Simulation summary

## La3Cu8Zn in P3m1, neutral Zn-on-Cu antisite (next to 6 Cu, 5 La and 1 Zn), 36-atom cell
DFT-r2SCAN results
mean outward displacement of first-shell atoms from the defect site: 0.025 Å
largest atomic shift in the host crystal: 0.109 Å

## Cu3Sn in P6_3/mmc, (10-10) facet, 4.8 Å film
DFT-PBEsol results
remark: doubtful
density of states N(E) averaged over approximately E_F ± 0.2 eV: 0.367 states/eV per atom

## WRh2 in I4_1/amd, (0 0 1) facet, 11.5 Å film
r2SCAN+SOC results
WF: 4.97 eV

## RuGa2 in Fddd
HSE12s+SOC results
calculated largest energy gap near the Fermi level: 0.482 eV
calculated energy of the lowest unoccupied state relative to the highest occupied state: 0.482 eV
lab value: band gap = 0.36 eV (polycrystal, 95% dense, Arrhenius fit of resistivity above 500 K)

## Ga4N2PSb in Pmm2
v2-sregTM results
density of states N(E) averaged over approximately E_F ± 0.4 eV: 0.173 states/eV per atom

## MgRuO4, thin film exposing the (001) face, about 10 Å thick (on the ordered crystal's own axes), with S for the outermost O
DFT-r2SCAN results
calculated E_gap: 0.00 eV

## WReO6 in Amm2, isolated sheet, 1 layer
r2SCAN+rVV10 results
remark: doubtful: it includes the strain energy of another functional's geometry
formation enthalpy: -1.83 eV per atom

## Cu2Al2STe3 in C2
rSCAN results
remark: doubtful: it includes the strain energy of another functional's geometry
formation enthalpy: -0.54 eV per atom